Calculated properties

Li2SrTa2S7 in I4/mmm, on the lattice of Li2SrTa2Se7 | DFT-PBE | DOS within ~0.4 eV of EF: 0.143 states/eV per atom
cubic CaTiO3 | MS2 (remark: doubtful) | hole effective mass (harmonic mean over directions): 1.157 m_0
PbTiO3 in Amm2, on the lattice of PbZrO3 | DFT (LDA) | computed minimum direct band gap: 2.796 eV
SrNb2C2 in P2/m, +1% biaxial strain in the (010) plane | DFT-PBEsol | mean atomic volume: 17.2 Å^3/atom
Mg3CoF8 in Cmmm | DFT-PBEsol | highest spin magnetic moment among all atomic sites: 2.684 μB
HfS2 in P63mc | DFT-HSE06 | computed energy gap: 1.74 eV; vs experiment: HfS2 (1T octahedral layered, P-3m1): band gap = 1.96 eV
ordered BaZr0.5Ti0.5O3 in P4/mmm, -2% uniaxial strain along [110] | rigid-ion Morse (force field) | mean atomic volume: 13.7 Å^3/atom
NiO, nanosheet | DFT-r2SCAN | work function φ: 4.83 eV
CdGe2Br6 in P-3m1 | rVV10 | lattice parameter a: 4.054 Å | unit-cell parameter c: 18.86 Å | volumetric mass density: 4.557 g/cm³ | average nearest-neighbor distance ⟨dNN⟩: 2.851 Å
half-Heusler ScPtSb in F-43m | DFT-PBEsol | volumetric mass density: 9.560 g/cm³ | average nearest-neighbor distance ⟨dNN⟩: 2.733 Å | lattice parameter a: 6.311 Å | average distance from the Pt site to its 8 nearest neighbors: 2.733 Å; vs experiment: a = 6.312 Å (powder)
Li2NiTiS4 in P2/m, -2% uniaxial strain along [001] | DFT-PBEsol | lattice parameter a: 5.952 Å | lattice parameter b: 3.399 Å | unit-cell parameter c: 5.953 Å | volumetric mass density: 3.430 g/cm³ | average nearest-neighbor distance ⟨dNN⟩: 2.398 Å | shortest Li nearest-neighbour distance: 2.492 Å
Ga4Al2P3As3 in P3m1, -0.5% uniaxial strain along [11-20] | r2SCAN+D3(BJ) | computed minimum direct band gap: 1.281 eV
GdYTe2 in P-6m2, +2.4% biaxial strain in the (11-20) plane, other dimensions held | DFT-PBEsol | computed energy gap: 0.00 eV
PtS2 in P63/mmc | PBE+D3(BJ) | DOS within ~0.2 eV of EF: 0.589 states/eV per atom | total energy relative to the octahedrally coordinated 1T polytype: 556.2 meV/atom
ZrVMn in Imma | MACE-MPA-0 (machine-learned potential) | E_form: -0.21 eV per atom
AlCu in Imma | DFT-PBE | mean atomic volume: 13.8 Å^3/atom; vs experiment: AlCu (C2/m): volume = 14.03 Å³/atom (diffraction)
SnO, nanosheet, -2% biaxial strain in its plane | DFT-PBEsol | computed minimum direct band gap: 3.190 eV
Ga3Al3N5Sb in Cm | DFT-PBEsol | volumetric mass density: 5.018 g/cm³ | average nearest-neighbor distance ⟨dNN⟩: 1.965 Å | lattice parameter a: 12.79 Å | lattice parameter b: 3.215 Å | unit-cell parameter c: 8.022 Å | β (conventional cell): 104.8 deg
Ni, at 6 GPa | DFT-PBE | DOS within ~0.2 eV of EF: 1.642 states/eV per atom | Fermi velocity averaged over the Fermi surface: 2.829 10⁵ m/s | spin polarization ratio near the Fermi energy: -79.23 % | highest spin magnetic moment among all atomic sites: 0.620 μB | unscreened plasma energy averaged over polarisation directions: 7.091 eV | direction-averaged ρλ: 4.084 10⁻¹⁶ Ω m²; vs experiment: Ni (Fm-3m): product of resistivity and mean free path = 18.3 10⁻¹⁶ Ω m² (film, 295 K, by Fuchs' model, Fuchs-Sondheimer fit of resistivity against thickness); Ni (Fm-3m) at ambient pressure: ordered moment = 0.6 μB (for Ni, reduced to saturation at 0 K), plasma energy = 4.9 eV
Hf2ZrTiO8 in P-42m | DFT-PBEsol (remark: doubtful) | effective mass of electrons: 1.94 m_0
ordered Sn0.2Si0.8 in Cm, +1.2% biaxial strain in the (001) plane | GFN1-xTB (tight binding) | strain energy per atom: 3.040 meV/atom | average in-plane normal stress (+ tensile, − compressive): 1.691 GPa
MgCdZnO3 in P3m1, +3% uniaxial strain along [0001] | DFT-PBE | lattice parameter a: 3.334 Å | unit-cell parameter c: 8.671 Å | volumetric mass density: 4.975 g/cm³ | average nearest-neighbor distance ⟨dNN⟩: 2.037 Å | shortest Cd nearest-neighbour distance: 2.196 Å | longest center-to-vertex distance in the Cd coordination polyhedron: 2.259 Å
HfSe2O6 in P21/c | SevenNet-l3i5 (machine-learned potential) (remark: without LO-TO splitting) | highest phonon wavenumber at q = 0 (without LO–TO splitting): 901 cm⁻¹
CdBrI in P-4m2 | PBE+D3(BJ) | bulk modulus K: 14 GPa
SiO2 in Pccn, +1% biaxial strain in the (100) plane | optB88-vdW | strain energy per atom: 1.564 meV/atom | average in-plane normal stress (+ tensile, − compressive): 1.801 GPa
Si3Ge2Sn in P3m1, +0.5% uniaxial strain along [0001] | CHGNet 0.3.0 (machine-learned potential) | mean atomic volume: 23.7 Å^3/atom
RbSbO2 in C2/c, on the lattice of CsSbO2 | DFT-PBEsol (remark: doubtful) | hole effective mass (harmonic mean over directions): 2.758 m_0
SnSe in Cmcm | optB88-vdW (remark: doubtful) | hole effective mass (harmonic mean over directions): 0.145 m_0; vs experiment: SnSe (orthorhombic, distorted NaCl, Pnma): hole mass = 0.15 m_e
ordered Hf0.75Zr0.25O2 in Immm | DFT-PBE | E_form: -3.51 eV per atom
NbMoCu3Al3 in Pm, +3% shear strain between [100] and [010] | PET-MAD-S 1.6 (machine-learned potential) | strain energy per atom: 4.645 meV/atom | shearing stress (τ): 3.566 GPa
LiHS in Pmc21, -3% uniaxial strain along [010], other dimensions held | DFT-PBEsol | strain energy per atom: 2.610 meV/atom | longitudinal stress in uniaxial tension (+) or compression (−): -1.657 GPa
rock-salt ZrN in Fm-3m, +1.5% biaxial strain in the (001) plane | DFT-PBE (remark: without LO-TO splitting) | highest phonon wavenumber at q = 0 (without LO–TO splitting): 489 cm⁻¹